Calculated properties

crystal & space group & system & functional & remark & result & observed \\
\hline
1T-TiSe$_2$ & - & - & r²SCAN & - & density of electronic states g(E) within roughly 0.2 eV on either side of the Fermi level 0.242 states/eV per atom; Fermi velocity averaged over the Fermi surface 3.952 10⁵ m/s & - \\
CrOF & - & two-dimensional (2D) nanosheet & MACE-MPA-0 (machine-learned potential) & - & lowest optical phonon frequency at Γ (imaginary shown as negative) 132.8 cm⁻¹ & - \\
TiSi$_2$O$_6$ & C222 & strained +3% in shear between [001] and [100] & HSE & - & computed energy gap 5.85 eV & - \\
Ni$_3$Cu$_3$In$_2$ & R$\bar{3}$m & - & GGA-PBE & - & mass density 9.013 g/cm3; average nearest-neighbor distance 2.579 angstrom; a-axis lattice constant 4.267 angstrom; c-axis lattice parameter 20.90 angstrom; mean distance between the indium site and the 14 closest atoms 2.787 angstrom & - \\
ZrSiC$_2$ & P3m1 & - & GGA-PBEsol & doubtful & conduction-band effective mass 0.77 m_e & - \\
Au$_5$Sb & R32 & - & GGA-PBE & - & mass density 15.99 g/cm3; average nearest-neighbor distance 2.929 angstrom; a-axis lattice constant 5.294 angstrom; mean distance between the antimony site and the 12 closest atoms 3.015 angstrom & - \\
KCrS2 & R-3m & -3.6% biaxial strain in the (0001) plane & AM05 & - & largest single-site spin moment (m$_{max}$) 2.719 μB & unstrained KCrS2 (R-3m): ordered moment 3.04 μB (powder, for Cr, neutron diffraction) \\
SnO$_2$ & - & two-dimensional (2D) nanosheet & SCAN & - & formation energy from the elements -1.63 eV/atom & - \\
PdNiSi$_2$ & P4mm & - & PET-OMat-S (machine-learned potential) & - & lowest optical phonon frequency at Γ (imaginary shown as negative) 143.0 cm⁻¹ & - \\
ZnTaSbO$_6$ & F$\bar{4}$3m & - & GGA-PBEsol & - & mass density 6.514 g/cm3; average nearest-neighbor distance 2.037 angstrom; a-axis lattice constant 7.793 angstrom; mean distance between the zinc site and the 12 closest atoms 2.755 angstrom & - \\
InGaAlSb$_3$ & P3m1 & - & AM05 & - & lowest optical phonon frequency at Γ (imaginary shown as negative) 35.32 cm⁻¹ & - \\
PtNi$_3$ & Pmmm & - & WC & - & density of electronic states g(E) within roughly 0.2 eV on either side of the Fermi level 1.564 states/eV per atom; spin polarisation in the vicinity of the Fermi level -72.19 %; largest single-site spin moment (m$_{max}$) 0.702 μB & - \\
WMo$_2$N$_3$ & Cm & - & GGA-PBEsol & - & density of electronic states g(E) within roughly 0.4 eV on either side of the Fermi level 0.468 states/eV per atom & - \\
VSiC$_2$ & P6$_3$mc & - & PET-OMat-S (machine-learned potential) & - & lowest optical phonon frequency at Γ (imaginary shown as negative) 100.3 cm⁻¹ & - \\
InAlO3 & R-3c & - & DFT-LDA & doubtful: it includes the strain energy of another functional's geometry & formation energy from the elements -2.57 eV/atom & - \\
Sr$_5$Cr$_3$O$_{10}$ & I4/mmm & - & PBE+U & - & largest single-site spin moment (m$_{max}$) 3.500 μB & - \\